According to PET-OMAD-S (machine-learned potential), pyrochlore La$_2$Ti$_2$O$_7$ in Fd-3m has a volume per atom of 13 A^3/atom. Experiment gives La2Ti2O7 (P21) a volume of 12.65 Å³/atom (diffraction).
According to MACE-MPA-0 (machine-learned potential), ordered CdSnSe$_{0.5}$Te$_{1.5}$ in P4/mmm has a ΔE$_f$ of -0.3 eV per atom.
At the PET-MAD-S 1.6 (machine-learned potential) level, Nb5N6 in P63/mcm (-1% biaxial strain in the (11-20) plane) shows a strain energy E$_s$ of 3.673 meV atom⁻¹ and an average of the two in-plane principal stresses (tension taken as positive) of -5.336 GPa.
At the optB88-vdW level, AuCuSn$_2$ in P-3m1 (uniaxial strain ε = -1.5% along [0001]) (remark: doubtful) shows a strain energy E$_s$ of 1.754 meV atom⁻¹.
At the DFT (r2SCAN) level, a 2D sheet of Sn$_2$ZrPtS$_4$Se$_4$ (uniaxially strained in-plane by +3%, normal to a shortest lattice vector, remaining dimensions unchanged) shows a strain energy E$_s$ of 8.053 meV atom⁻¹ and a 2D uniaxial stress σ (positive in tension) of 2.110 N/m.
According to mBJ, Pb$_2$HfSnO$_6$ in I4mm has a hole effective mass (harmonic mean over directions) of 0.793 m₀.
At the mBJ level, Tl$_2$CO$_3$ in C2/m ((010) in-plane biaxial strain of +3%) (remark: doubtful) shows a hole effective mass (harmonic mean over directions) of 1.937 m₀.
According to DFT (PBEsol), ordered Ca$_3$AsCl$_{1.5}$Br$_{1.5}$ in P4mm has a computed lowest direct band-gap energy E$_{dir}$ of 1.558 eV.
At the SCAN level, rock-salt ScN ((001) in-plane biaxial strain of +2.4%) shows a volume per atom of 12 A^3/atom. In the lab, unstrained ScN (Fm-3m) shows a volume of 10.94 Å³/atom (diffraction).
According to DFT (PBE), Si$_5$CGe$_4$ in I-4m2 (+2% (001) biaxial strain, out-of-plane dimension fixed) has an average nearest-neighbor distance of 2.329 Å, a shortest Ge–neighbor distance in the first coordination shell of 2.400 Å and a first-shell Ge bond distance (max.) of 2.407 Å.
According to DFT (PBEsol), GaNbO$_4$ in P-4m2 has a volume per atom of 10 A^3/atom. As measured, GaNbO4 (C2) has a volume of 12.59 Å³/atom (diffraction).
At the DFT (PBE) level, LaYTa$_2$O$_8$ in C2 ((001) in-plane biaxial strain of +1.5%) shows a first-shell O bond distance (max.) of 1.936 Å and a strain perpendicular to the (001) plane of -1.330 %.
According to DFT (LDA), FeZnAsCl in Cm ((001) in-plane biaxial strain of +1.2%) (remark: doubtful) has an electronic density of states near the Fermi level (within about 0.4 eV) of 0.925 states/eV per atom.
At the DFT (PBEsol) level, MnVP$_2$ in Pmn2$_1$ (uniaxial strain ε = -1% along [100]) shows a computed band-gap energy of 0.0 eV.
At the DFT (PBEsol) level, a 2D sheet of YInTe$_2$Cl$_2$ (remark: doubtful) shows an electron affinity (EA) of 4.0 eV.
At the RPBE level, VNbO$_4$ in I4$_1$md (FM ordering) shows a computed band-gap energy of 0.0 eV.
According to DFT (PBE), ordered CaZr$_{0.5}$Ti$_{0.5}$O$_3$ in P4/mmm (remark: doubtful) has a hole effective mass (harmonic mean over directions) of 1.332 m₀.
At the DFT (PBEsol) level, 8H-ZnS in P6$_3$mc (under an applied pressure of 8 GPa) shows a volumetric strain of -8.059 %.
At the SevenNet-0 (machine-learned potential) level, VWSi$_4$ in C2/m (uniaxial ε_[010] = +3%, ε$_⊥$ = 0) shows a strain energy E$_s$ of 9.680 meV atom⁻¹ and a σ$_{uniaxial}$ (tensile > 0) of 7.531 GPa.
According to DFT (PBE), GeSi$_2$ in Cm (uniaxial strain ε = -0.8% along [010]) has a hole effective mass (harmonic mean over directions) of 0.249 m₀, a strain energy E$_s$ of 0.659 meV atom⁻¹ and a σ$_{uniaxial}$ (tensile > 0) of -1.098 GPa.
At the DFT (PBE) level, ordered Si$_{0.5}$Ge$_{0.5}$ in P6$_3$/mmc (remark: doubtful: it includes the strain energy of another functional's geometry) shows an energy relative to the P3m1 phase of 324.6 meV atom⁻¹.
At the PET-OMat-S (machine-learned potential) level, Pt$_3$Ni$_3$Sn$_2$ in P-4m2 shows a bulk modulus K of 178 GPa.
At the PET-MAD-S 1.6 (machine-learned potential) level, Li4BaN2 in I41/amd shows a ΔE$_f$ of -0.5 eV per atom.
At the DFT (PBE) level, K$_2$PbZnBr$_6$ in P4/mmm (under an applied pressure of 1.5 GPa) shows a cell parameter a of 5.656 Å, a unit-cell edge length c of 10.76 Å, a crystal density of 4.005 g/cc, an average nearest-neighbor distance of 2.862 Å and a K-site bond length averaged over the 12 nearest neighbours of 3.945 Å.